Computed values

In experiments on MgGeO3 (Pbca), the optical gap is 5.68 eV (polycrystal, 295 K, diffuse reflectance). Calculations on perovskite MgGeO3 with HSE06 yield a calculated bandgap of 4.99 eV.
With HSE06, we obtain for Be2ZnTe3 (Imm2, No. 44) a calculated bandgap of 2.67 eV.
With r2SCAN, we obtain for CdAsP (Pna21, No. 33) a calculated bandgap of 1.43 eV.
Experimentally, CaTe (Fm-3m) has an optical gap of 4.1 eV. With DD-r2SCANH with spin-orbit coupling, we obtain for B3 CaTe a calculated bandgap of 4.53 eV.
With r2SCAN+U, we obtain for FeBi2NaO6 (P21, No. 4) a calculated bandgap of 1.45 eV.
Calculations on La3YSe6 (R-3) with DD-RSH-CAM with spin-orbit coupling yield a calculated bandgap of 3.49 eV.
Calculations on La2GeTe4 (I-42d) with HSE06 yield a calculated bandgap of 1.17 eV.
With r2SCAN, we obtain for Pd5CaGe (P4/mmm, No. 123) a calculated bandgap of 0.00 eV.